With revPBE+D3, we obtain for TaCl<sub>4</sub> (No. 12) a lattice parameter along the a axis of 11.668 Å, a b-axis lattice constant of 6.767 Å, a unit cell dimension c of 8.176 Å and a beta of 131.93 degrees. When TaCl4 (C2/m) is measured, a = 11.898, b = 6.775, c = 8.145 Å (diffraction cell quoted from ICSD 402406, on the paper's own axes).
With PBE+D3, we obtain for B2 TiCo a lattice parameter along the a axis of 2.945 Å. Experiment gives TiCo (Pm-3m) a = 2.995 Å (CsCl type).
Calculations on beta-Ba<sub>2</sub>TiO<sub>4</sub> with r²SCAN+rVV10 yield a volume of 17.5 A^3/atom. In the lab, Ba2TiO4 (P21/c) shows a volume of 17.61 Å³/atom (diffraction).
Calculations on α-BeO with B3LYP yield a volume of 6.9 A^3/atom. In experiments on it, the volume is 6.90 Å³/atom (diffraction).
With HSE06+D3, we obtain for Sn2Ta2O7 (Fd-3m) a computed minimum direct energy gap of 2.44 eV.
With r²SCAN+D4, we obtain for B20 RuGe (No. 198) a computed E<sub>g</sub> of 0.19 eV. In experiments on it, the band gap is 0.15 eV (B20 cubic, ceramic, electrical resistivity).
Calculations on hexagonal TiB<sub>2</sub> with optB88-vdW yield an incompressibility of 251 GPa. Experiment gives it a bulk modulus of 240 GPa (hexagonal, from single-crystal elastic constants).
Calculations on alpha-AgGaO<sub>2</sub> (No. 166) with AM05 yield a computed E<sub>g</sub> of 0.68 eV. Experimentally, it has a band gap of 2.38 eV (α, delafossite).
Calculations on Ba<sub>2</sub>YCu<sub>3</sub>O<sub>7</sub> (No. 47) with SCAN yield a spin moment per Cu atom of 0.49 μB.
With revPBE, we obtain for perovskite KMgF<sub>3</sub> (No. 221) a static dielectric constant of 7.8. When it is measured, the static permittivity is 5.39 (single crystal, infrared reflectivity at room temperature).
With r²SCAN+D3, we obtain for Zr3Al (Pm-3m) an incompressibility of 105 GPa.
With hybrid DFT (HSE06), we obtain for Ca2Fe2O5 (Pnma) a spin moment per Fe atom of 3.94 μB. In the lab, it shows an ordered moment of 4.5 μB (for Fe, 4.2 K).
With BEEF-vdW, we obtain for LaCoGe<sub>3</sub> (No. 107) a volume of 19.2 A^3/atom. In experiments on LaCoGe3 (I4mm), the volume is 18.67 Å³/atom (diffraction).
With PBE0, we obtain for tetragonal Na<sub>3</sub>PS<sub>4</sub> a volume of 21.6 A^3/atom. In the lab, it shows a volume of 21.44 Å³/atom (300 K, diffraction).
With HSEsol, we obtain for zinc-blende ZnS (F-43m) an incompressibility of 82 GPa. Experimentally, ZnS (F-43m) has a bulk modulus of 76.5 GPa (cubic, single crystal, 293 K, from single-crystal elastic constants).
Calculations on YCu<sub>2</sub> (No. 74) with DFT (PBEsol) yield a lattice parameter along the a axis of 4.223 Å, a b-axis lattice constant of 6.737 Å and a unit cell dimension c of 7.227 Å. In experiments on YCu2 (Imma), a = 4.308, b = 6.891, c = 7.303 Å (diffraction, on the paper's own axes).